DFT results

Al2AsSb (P3m1) / MACE-MPA-0 (machine-learned potential) / average volume per atom 26.4 Å^3/atom
AlLiS₂ (No. 115) / r²SCAN / computed Eg 3.73 eV
CuNiPtSc (No. 47) / r²SCAN / heat of formation -0.67 eV atom⁻¹
HKO (No. 4) / PBEsol / average volume per atom 13.2 Å^3/atom; vs measured: HKO (P21/c): volume 14.04 Å³/atom (diffraction)